Calculated properties

Sn3SiO8 (Immm) (+0.75% biaxial strain in the (001) plane) was studied in DFT (PBEsol), where its lattice constant a equals 6.214 Å, its lattice constant b equals 6.606 Å, its lattice constant c equals 6.550 Å, its density equals 6.325 g/cm³, its mean distance to the nearest neighbour equals 1.909 Å and its shortest distance from O to its first shell of neighbours equals 1.822 Å. NiAlF5 (C2/m) (-1.6% biaxial strain in the (001) plane) was studied in DFT (PBEsol), where its magnetic moment equals 0.00 μB per atom. Within DFT (PBE), Y3Ni6Si2 (Im-3m) is found to have a largest spin moment on one atom of 0.000 μB. Within r2SCAN+rVV10, cubic cobalt zirconium hexafluoride is found to have a magnetic moment of 0.38 μB per atom. Pt3Ni3Si2 (Pmmm) was studied in r2SCAN meta-GGA (remark: doubtful: it includes the strain energy of another functional's geometry), where its formation energy equals -0.41 eV per atom. Within DFT (PBE), hexagonal manganese monotelluride ((0001) plane strained biaxially by -1%) (remark: doubtful) is found to have a volume of 23.6 Å³ per atom. As measured, unstrained MnTe (P63/mmc) has a volume of 26.62 Å³/atom (diffraction). Within SevenNet-l3i5 (machine-learned potential), Sr3Nb2SnO9 (P-3m1) (remark: without LO-TO splitting) is found to have a highest zone-center phonon of 717 cm⁻¹. RbLiBi2O6 (R32) was studied in DFT (PBEsol), where its volume equals 14.0 Å³ per atom. NaLaTi2O6 (sodium lanthanum titanate) (P4/mmm) (+5.4% [100]/[001] shear strain) was studied in PBEsol0, where its calculated band gap equals 4.05 eV. Within DFT (PBE), MnFePt6 (Fm-3m) is found to have a magnetic moment of 1.10 μB per atom. CsBaClBr2 (P4/mmm) was studied in DFT-LDA, where its electron effective mass equals 0.36 electron masses. An isolated sheet of PtSe2 (platinum(IV) selenide) (ε_biax = -2% in plane) was studied in SevenNet-0 (machine-learned potential), where its energy relative to the unstrained cell equals 2.913 meV/atom and its mean in-plane stress, positive in tension equals -0.580 N/m. La2RuAlO6 (P4/mmm) (pressure: 16 GPa) was studied in DFT (PBEsol), where its lattice constant a equals 3.771 Å, its lattice constant c equals 7.520 Å, its density equals 7.791 g/cm³, its mean distance to the nearest neighbour equals 2.012 Å, its shortest distance from Ru to its first shell of neighbours equals 1.886 Å and its longest distance from Ru to its first shell of neighbours equals 1.962 Å. Sc2ZnO4 (R3m) was studied in SevenNet-l3i5 (machine-learned potential) (remark: without LO-TO splitting), where its highest zone-center phonon equals 622 cm⁻¹. Within r2SCAN+D3(BJ)-ATM, WVS3Se (P3m1) is found to have a density of states within about 0.2 eV of the Fermi level of 0.167 states/eV per atom, a spin polarisation near the Fermi level of -56.12 % and a largest spin moment on one atom of 0.888 μB. Within r2SCAN+rVV10, ZrTiS3Se (P3m1) (remark: doubtful: the gap is so narrow that the bands may be crossed or inverted) is found to have a calculated smallest direct gap of 0.379 eV.